Computed values

Task: estimate the HSE06 result for Hg2InTaO6 (P21/c).
Answer: calculated E$_{g}$ (direct) 2.21 eV, crystallographic density D$_{x}$ 10.44 g/cc and ΔE vs. competing phases 101 meV per atom

Task: estimate the PBE result for MgGa$_{2}$SiN$_{4}$ (Cmc2$_{1}$, orthorhombic).
Answer: calculated E$_{g}$ (direct) 2.59 eV

Q: What does HSE06 give for orthorhombic lanthanum orthoborate?
A: The calculated E$_{g}$ (direct) is 6.72 eV, the crystallographic density D$_{x}$ is 5.31 g/cc and the ΔE vs. competing phases is -73 meV per atom.
In the lab, LaBO3 (high-temperature monoclinic, P21/m) shows a density of 5.12 g/cm³ (X-ray density).

Task: estimate the PBEsol result for Hg3O2 (P-1).
Answer: calculated E$_{g}$ (direct) 1.20 eV

Task: estimate the r²SCAN result for scheelite-type silver(I) perrhenate.
Answer: calculated E$_{g}$ (direct) 2.57 eV

Q: What does HSE06 give for MnS (Pbcm)?
A: The calculated E$_{g}$ (direct) is 2.78 eV.

Q: What does HSE06 give for KMg$_{4}$BiSb$_{2}$ (R$\bar{3}$m, rhombohedral)?
A: The calculated E$_{g}$ (direct) is 0.97 eV.

Task: estimate the HSEsol result for NaTaSe$_{2}$ (P6$_{3}$/mmc, hexagonal).
Answer: calculated E$_{g}$ (direct) 1.73 eV, calculated band gap including spin-orbit coupling 0.85 eV, crystallographic density D$_{x}$ 7.68 g/cc and ΔE vs. competing phases -23 meV per atom

Task: estimate the HSEsol result for BaMg$_{2}$As$_{2}$ (I4/mmm, tetragonal).
Answer: calculated E$_{g}$ (direct) 1.57 eV, crystallographic density D$_{x}$ 4.45 g/cc and ΔE vs. competing phases 36 meV per atom

Q: What does HSE06 give for Tl2CdF4 (C2/m)?
A: The calculated E$_{g}$ (direct) is 4.14 eV.

Q: What does HSE06 give for RbSn$_{2}$Br$_{5}$ (I4/mcm, tetragonal)?
A: The calculated E$_{g}$ (direct) is 3.25 eV.
Measurements on it find a band gap of 3.08 eV (powder, diffuse reflectance).

Task: estimate the r²SCAN result for Li$_{6}$NpO$_{6}$ (R$\bar{3}$m, rhombohedral).
Answer: calculated E$_{g}$ (direct) 2.30 eV